Calculated properties

Within DFT-r2SCAN, rhombohedral YInSSe [R3m] is found to have a reciprocal of the direction-averaged inverse hole effective mass of 0.287 m_0.
Within DFT-PBEsol, tetragonal strontium hafnate (-1.5% biaxial strain in the (110) plane) (remark: without LO-TO splitting) is found to have a highest Γ-point phonon frequency of 852 cm-1.
Within PET-OMAD-S (machine-learned potential), zincblende Si0.5Ge0.5 [F-43m] (+2.4% uniaxial strain along [001]) is found to have a lowest ω_opt(Γ) (< 0 if imaginary) of 397.8 cm-1.
BaAl2AuZn [I4mm] was studied in DFT-PBEsol, where its ab-plane ρ × λ equals 11.53 10⁻¹⁶ Ω m², its ρλ product along [001] equals 19.91 10⁻¹⁶ Ω m², its νH equals 0.291, its longitudinal sound speed in the polycrystalline material equals 3.876 km s⁻¹, its transverse wave speed cT in a polycrystalline solid equals 2.104 km s⁻¹ and its elastic Debye temperature θD equals 249.7 K.
tetragonal Ta4CN [I-4m2] was studied in DFT-PBEsol, where its electronic DOS in a window of about ±0.2 eV centered on the Fermi energy equals 0.750 states/eV per atom, its arithmetic mean of the Voigt and Reuss shear moduli equals 79.64 GPa, its Hill-averaged Young's modulus equals 214.9 GPa, its second-order elastic constant C11 equals 429.8 GPa, its second-order elastic constant C12 equals 197.8 GPa and its second-order elastic constant C13 equals 196.5 GPa.
Experimentally, TiIr (P4/mmm) has a volume of 15.21 Å³/atom (diffraction). orthorhombic TiIr [Pnma] was studied in vdW-DF-cx, where its average volume per atom equals 14.9 Å^3/atom.
In experiments on unstrained HfCuSn (P63mc), a = 4.437, c = 6.387 Å (polycrystal, powder X-ray diffraction). Within DFT-r2SCAN, hexagonal HfCuSn [P63mc] (+2% uniaxial strain along [1-100]) is found to have a lattice parameter a of 4.505 Å, a cell parameter along the c axis of 6.399 Å, a ρ of 10.80 g/cm^3, a ⟨dNN⟩ of 2.682 Å, a minimum distance from Sn to its nearest neighbors of 2.612 Å and a longest Sn bond length in the first coordination shell of 3.089 Å.
Within SCAN, orthorhombic ZrNbW2N4 [Pmm2] is found to have an electronic DOS in a window of about ±0.2 eV centered on the Fermi energy of 0.263 states/eV per atom.